DFT results

Q: What does r²SCAN give for the H interstitial in half-Heusler LiInSn (remark: in a cell of 12 atoms)?
A: The H binding energy (one added atom) is -1.00 eV and the change in cell volume induced by one extra hydrogen atom is 13.9 Å³.

Q: What does r²SCAN give for CaNiSn2 [Cmcm]?
A: The calculated electronic band gap is 0.00 eV.

Task: estimate the r²SCAN result for Pt8Ge (211) [I4/mmm, no. 139].
Answer: specific surface energy 1.57 J/m2

Task: estimate the r²SCAN result for orthorhombic niobium oxyphosphate [Pnma, no. 62].
Answer: mean atomic volume 14.6 Å^3/atom
In the lab, it shows a volume of 14.25 Å³/atom (diffraction).

Task: estimate the r²SCAN result for InGa2F9 [P321, no. 150].
Answer: mean atomic volume 12.7 Å^3/atom

Q: What does r²SCAN give for Ni14Pd2B [I4/mmm, no. 139]?
A: The density ρ is 9.32 g/cm³, the decomposition energy ΔEd (compound minus competing phases) is 108 meV atom⁻¹, the cohesive energy of the solid is 4.64 eV/atom and the DOS at the Fermi level is 1.41 per eV per atom.

Task: estimate the r²SCAN result for B2 LaMg [Pm-3m].
Answer: density ρ 4.31 g/cm³, decomposition energy ΔEd (compound minus competing phases) -6 meV atom⁻¹, cohesive energy of the solid 2.95 eV/atom and DOS at the Fermi level 1.06 per eV per atom

Q: What does r²SCAN give for YCuOBr2 [P4/nmm, no. 129]?
A: The bulk elastic modulus is 23 GPa.

Task: estimate the r2SCAN+U result for KMoO2 [R-3m].
Answer: maximum local moment m_max 1.78 μB, μ0M 0.00 T and E(lowest non-FM order) − E(FM) -61 meV per magnetic atom

Task: estimate the r²SCAN result for TaAu2 [P4/nmm, no. 129].
Answer: mean atomic volume 17.6 Å^3/atom

Q: What does r²SCAN give for VNiRh [Imm2, no. 44]?
A: The density ρ is 9.46 g/cm³, the decomposition energy ΔEd (compound minus competing phases) is 56 meV atom⁻¹, the cohesive energy of the solid is 5.21 eV/atom and the DOS at the Fermi level is 0.78 per eV per atom.

Q: What does r²SCAN give for Rh5Ge3 (11-23) [R-3m, no. 166]?
A: The specific surface energy is 1.77 J/m2.